{"compound": "Mg1 Pd4 Si3 Sr2", "space_group": "#115", "method": "r2SCAN+rVV10+SOC", "electronic density of states near the Fermi level (within about 0.4 eV) [states/eV per atom]": 0.490}
{"compound": "Cr1 Pd6 V1", "space_group": "#123", "system": "Va_Cr^{0}, periodic cell with 32 atoms", "method": "GGA-PBEsol", "electronic density of states near the Fermi level (within about 0.4 eV) [states/eV per atom]": 1.038, "spin polarization ratio near the Fermi energy [%]": 34.52, "total spin moment ms of the cell [μB]": 9.107, "largest on-site spin moment [μB]": 3.033}
{"compound": "Mg1 Ni4 Ti1", "space_group": "#216", "system": "Vac_Mg^{0}, periodic cell with 24 atoms", "method": "TASK", "electronic density of states near the Fermi level (within about 0.4 eV) [states/eV per atom]": 0.781}
{"compound": "Ag1 Ba2 Ga4 Ge3", "space_group": "#115", "method": "r2SCAN meta-GGA", "electronic density of states near the Fermi level (within about 0.4 eV) [states/eV per atom]": 0.326}
{"compound": "Ga1 Ru1 V1", "space_group": "#107", "system": "Mo_V, site fraction 1/9", "method": "r2SCAN meta-GGA", "electronic density of states near the Fermi level (within about 0.4 eV) [states/eV per atom]": 0.575}
{"compound": "Au2 Ca1 Mg2", "space_group": "#139", "system": "Sr_Ca, site fraction 1/5", "method": "GGA-PBEsol", "electronic density of states near the Fermi level (within about 0.4 eV) [states/eV per atom]": 0.446}
{"compound": "SrMg2In9", "space_group": "P4/mmm", "system": "neutral In vacancy (site 1 of 4), 24-atom cell", "method": "r2SCAN meta-GGA", "electronic density of states near the Fermi level (within about 0.4 eV) [states/eV per atom]": 0.406}
{"compound": "TaZn", "space_group": "P4/nmm", "method": "optB88-vdW", "electronic density of states near the Fermi level (within about 0.4 eV) [states/eV per atom]": 0.812}
{"compound": "C3 Ga2 Hf5", "space_group": "#12", "system": "P_C (site 2 of 2), site fraction 1/9", "method": "r2SCAN meta-GGA", "electronic density of states near the Fermi level (within about 0.4 eV) [states/eV per atom]": 0.259}
{"compound": "Ga3 Ge1 Sc4", "space_group": "#25", "system": "Li_Ga (site 1 of 3), site fraction 1/12", "method": "HSE06 hybrid DFT", "electronic density of states near the Fermi level (within about 0.4 eV) [states/eV per atom]": 0.586}
{"compound": "Fe1 Ga1 V2", "space_group": "#40", "method": "SOGGA11", "electronic density of states near the Fermi level (within about 0.4 eV) [states/eV per atom]": 0.780}
{"compound": "Ga1 Mg2 Ti1", "space_group": "#123", "system": "Xe_i^{0}, periodic cell with 32 atoms", "method": "r2SCAN+rVV10", "electronic density of states near the Fermi level (within about 0.4 eV) [states/eV per atom]": 0.548}
{"compound": "ZnSn2", "space_group": "Fm-3m", "system": "neutral Sn vacancy, 24-atom cell", "method": "r2SCAN+SOC", "remark": "doubtful", "electronic density of states near the Fermi level (within about 0.4 eV) [states/eV per atom]": 0.402}
{"compound": "N4 Nb1 Ti4", "space_group": "#87", "system": "Vac_Nb^{0}, periodic cell with 36 atoms", "method": "r2SCAN meta-GGA", "electronic density of states near the Fermi level (within about 0.4 eV) [states/eV per atom]": 0.389}
{"compound": "Ca4LaY3Ir4Zn4", "space_group": "C2", "method": "HSEsol+SOC", "electronic density of states near the Fermi level (within about 0.4 eV) [states/eV per atom]": 0.516}
{"compound": "Ga1 Pd1 Rh1 Zn1", "space_group": "#99", "system": "Rh_Pd^{0}, periodic cell with 32 atoms", "method": "HSE06 hybrid DFT", "electronic density of states near the Fermi level (within about 0.4 eV) [states/eV per atom]": 0.217}
{"compound": "Co3 Ta1 W1", "space_group": "#9", "method": "mBEEF", "electronic density of states near the Fermi level (within about 0.4 eV) [states/eV per atom]": 0.779}
{"compound": "In1 Pt2 Sc1 Sr1", "space_group": "#119", "system": "W_Sc, site fraction 1/5", "method": "r2SCAN meta-GGA", "electronic density of states near the Fermi level (within about 0.4 eV) [states/eV per atom]": 0.636}
{"compound": "Zr6MnSi2", "space_group": "P-62m", "method": "HSE06 hybrid DFT", "electronic density of states near the Fermi level (within about 0.4 eV) [states/eV per atom]": 0.813}
{"compound": "Ni1 Ru1 Y2", "space_group": "#123", "system": "La_Y, site fraction 1/16", "method": "HSE06 hybrid DFT", "electronic density of states near the Fermi level (within about 0.4 eV) [states/eV per atom]": 0.341}
{"compound": "Al2 Ca1 La1 Si2", "space_group": "#164", "system": "Hf_Ca, site fraction 1/4", "method": "OFR2", "electronic density of states near the Fermi level (within about 0.4 eV) [states/eV per atom]": 0.369}
{"compound": "As13 Br2 La26 Te11", "space_group": "#1", "system": "dopants close together", "method": "r2SCAN meta-GGA", "electronic density of states near the Fermi level (within about 0.4 eV) [states/eV per atom]": 0.500, "pair association energy (negative favors association) [eV]": 0.043}
{"compound": "Ru2RhAl3", "space_group": "P-3m1", "system": "neutral Rh vacancy, 36-atom cell", "method": "HSE12s", "electronic density of states near the Fermi level (within about 0.4 eV) [states/eV per atom]": 0.278}
{"compound": "Ag4CuIn", "space_group": "Cm", "method": "OFR2", "electronic density of states near the Fermi level (within about 0.4 eV) [states/eV per atom]": 0.286}
{"compound": "TaNi5", "space_group": "Cmmm", "system": "Sc substituting for Ta, 1 in 6", "method": "GGA-PBEsol", "electronic density of states near the Fermi level (within about 0.4 eV) [states/eV per atom]": 0.975}
{"compound": "Be2FeRuSi2", "space_group": "Amm2", "method": "DFT-LDA", "electronic density of states near the Fermi level (within about 0.4 eV) [states/eV per atom]": 0.155}
{"compound": "Mo1 Ta3 W12", "space_group": "#12", "method": "r2SCAN+D3(BJ)+SOC", "electronic density of states near the Fermi level (within about 0.4 eV) [states/eV per atom]": 0.363}
{"compound": "Al4 Co1 Cu1 Ni2", "space_group": "#166", "method": "r2SCAN meta-GGA", "electronic density of states near the Fermi level (within about 0.4 eV) [states/eV per atom]": 0.360}
{"compound": "Bi2 La2 Mg2 O1", "space_group": "#139", "method": "DFT-LDA", "electronic density of states near the Fermi level (within about 0.4 eV) [states/eV per atom]": 0.486}
{"compound": "Au1 Cu1 In6 La6 Pt4", "space_group": "#189", "method": "HSE06 hybrid DFT", "electronic density of states near the Fermi level (within about 0.4 eV) [states/eV per atom]": 0.501, "excess enthalpy over a mechanical mixture of P-62m La3Pt2CuIn3 and P-62m La3Pt2AuIn3 [meV per atom]": 1.656}
{"compound": "rock-salt CuO", "experiment": "CuO (C2/c): shear modulus 47 GPa (polycrystal, measured elastic data extrapolated to full density), Young's modulus 125 GPa (polycrystal, measured elastic data extrapolated to full density)", "method": "GGA-PBEsol", "electronic density of states near the Fermi level (within about 0.4 eV) [states/eV per atom]": 0.718, "Voigt–Reuss–Hill shear modulus [GPa]": 40.31, "Young's modulus (Voigt–Reuss–Hill average) [GPa]": 113.5, "elastic stiffness c11 [GPa]": 247.3, "elastic stiffness c12 [GPa]": 186.1, "elastic stiffness c44 [GPa]": 48.48}
{"compound": "N11 O1 Ta6 Y3", "space_group": "#8", "system": "intermediate pair", "method": "HISS", "electronic density of states near the Fermi level (within about 0.4 eV) [states/eV per atom]": 0.139}